Simulation summary

1. tetragonal CrB2O6 in I41: DFT-r2SCAN energy of formation -2.1 eV/atom
2. alpha-GeTe in R3m: DFT-HSE06 theoretical band gap 0.8 eV; vs lab value: band gap 0.6 eV (distorted rock salt)
3. rhombohedral Ni2CrOsO6 in R3: r2SCAN+U (remark: the magnetic order is undecided) largest atomic moment 2.34 μB, magnetisation 0.46 T
4. monoclinic CoGe in C2/m: DFT-r2SCAN net moment 0.0 μB/atom
5. orthorhombic CsPuCl6 in Pmmn: DFT-r2SCAN volume 36 Å³/atom
6. Na3Fe2O4 in C2221: DFT-r2SCAN net moment 0.1 μB/atom
7. tetragonal PdTeI in P42/mmc: rev-vdW-DF2 energy of formation 0.1 eV/atom
8. trigonal Ba2Fe5O8(BO3) in P3: DFT-r2SCAN largest atomic moment 3.86 μB, magnetisation 0.23 T, lead of parallel spins over the best other order -361 meV per magnetic atom